Calculated properties

- Ni4BPb (P4/mmm, #123): optB88-vdW energy of formation 0.07 eV per atom
- GaMn4C2As (P-6m2, #187), at a pressure of 3 GPa: PBEsol+DMFT largest lasting moment of a d shell in the paramagnet 1.564 μB, largest instantaneous moment of a d shell 2.408 μB, mass enhancement of the quasiparticles 3.679
- ZrIrPb (P-62m): HSE06 density of states within about 0.2 eV of the Fermi level 0.154 states/eV per atom
- NiCu2Ag3Sb2 (R3m, #160): LDA volume 16.1 Å³ per atom
- VMoFe (P4/nmm), on the lattice of VCrFe: PBEsol+DMFT largest lasting moment of a d shell in the paramagnet 0.791 μB, largest instantaneous moment of a d shell 1.870 μB, mass enhancement of the quasiparticles 1.972
- AlRh2Mn2Ti2Ge (P-4m2, #115): HSE06 energy of formation -0.44 eV per atom
- C6H12O6Re2S2 (P-1, #2), at a pressure of 4 GPa: HSE06 theoretical band gap 3.05 eV
- Mo3Ir2NiSi3 (P3m1), on the lattice of Mo3Co2NiSi3: r²SCAN bulk modulus 333 GPa
- Ca3RuO6 (C2/m), on the lattice of Ba3RuO6: GAM (remark: doubtful: a control may not isolate what it is meant to, or may not be quite as described) density of states within about 0.2 eV of the Fermi level 0.462 states/eV per atom
- W2Ir3Pt3 (P-6m2): GGA-PBEsol density 21.59 g/cm³, mean distance to the nearest neighbour 2.728 Å, lattice constant a 5.525 Å, lattice constant c 4.449 Å, mean distance from the Pt site to its 12 nearest neighbours 2.752 Å
- CoPd6Al (P4/mmm): PET-OMat-S (machine-learned potential) (remark: not the ground state) volume 14.6 Å³ per atom
- Ni2In-type SnMn2 (P63/mmc, #194), opposite spins on successive (11-20) layers: GGA-PBEsol density of states within about 0.4 eV of the Fermi level 0.977 states/eV per atom, largest spin moment on one atom 2.853 μB, energy relative to the ferromagnetic start 29.19 meV per Mn atom
- HfVSb (I4/mmm): GGA-PBEsol (remark: without LO-TO splitting) top optical phonon 302 cm⁻¹
- SnSSe (R3m, #160): HSE06+D3(BJ) (remark: doubtful: it relaxed to a cell whose proportions differ from the given one's by over 8%) theoretical band gap 0.56 eV [experiment: SnSSe (alloy, P-3m1): band gap 1.59 eV (nanostructure, diffuse reflectance)]
- PbSiP2 (I-42d): HSE06 theoretical band gap 0.32 eV
- GeSe2 (Fdd2, #43), ε_biax = +2.4% in the (100) plane: HSE06 theoretical band gap 2.56 eV [experiment: unstrained GeSe2 (amorphous): optical gap 2.2 eV (optical absorption)]
- CH4N2S (Pmc21, #26): rVV10 volume 10.7 Å³ per atom
- Bi4Zn5Sr (P-3m1, #164): SevenNet-l3i5 (machine-learned potential) energy of formation -0.09 eV per atom
- SnCoIn2 (P63/mmc, #194): SevenNet-l3i5 (machine-learned potential) energy of formation 0.13 eV per atom
- Cu2CdSiS3Se (Cm): GGA-PBEsol lowest optical phonon at the zone centre (negative if imaginary) 53.27 cm⁻¹
- Rh3PtCo4 (R3m, #160), at a pressure of 2.5 GPa: r²SCAN density of states within about 0.2 eV of the Fermi level 1.093 states/eV per atom, spin polarisation near the Fermi level -40.96 %, largest spin moment on one atom 2.112 μB
- OsZnPb2O6 (I4/m, #87): r²SCAN energy of formation -1.27 eV per atom
- TiSn3S7Te (P3m1), -1.2% uniaxial strain along [11-20]: r²SCAN+rVV10 energy relative to the unstrained cell 1.183 meV/atom, uniaxial stress, positive in tension -1.261 GPa
- Sc2YAs3 (I4/mmm, #139): SevenNet-l3i5 (machine-learned potential) volume 22.2 Å³ per atom
- Sn6CuLa2 (Amm2, #38), +3% biaxial strain in (001), no Poisson relaxation: GGA-PBEsol density of states within about 0.2 eV of the Fermi level 0.310 states/eV per atom, energy relative to the unstrained cell 20.11 meV/atom, mean in-plane stress, positive in tension 3.893 GPa
- ScLaSrO4 (I4mm, #107): GW (G0W0@r²SCAN) theoretical smallest direct gap 5.132 eV
- layered perovskite TiSr2O4, ε_biax = +0.5% in the (001) plane: r²SCANh theoretical band gap 3.21 eV [experiment: unstrained TiSr2O4 (I4/mmm): band gap 3.5 eV (powder, UV-Vis against BaSO4)]
- GaMnSr (P4/nmm, #129): HISS net moment 1.33 μB per atom
- PbPd7Sb2 (Fmmm, #69), cell parameters taken from Pd7PbAs2: GGA-PBEsol reflectance at 589 nm 63.33 %, refractive index at 589 nm 2.012, extinction coefficient at 589 nm 3.588, refractive index at 193 nm 1.571, extinction coefficient at 193 nm 1.627
- AlCu2BO4 (I-4, #82): SevenNet-l3i5 (machine-learned potential) (remark: without LO-TO splitting) top optical phonon 853 cm⁻¹
- RuCs2Cl5Br (I4mm, #107), uniaxially strained by +0.75% along [100]: PET-OMat-S (machine-learned potential) volume 33.4 Å³ per atom
- Ni4InSn2Sb (I4/mmm): LDA lowest optical phonon at the zone centre (negative if imaginary) -127.8 cm⁻¹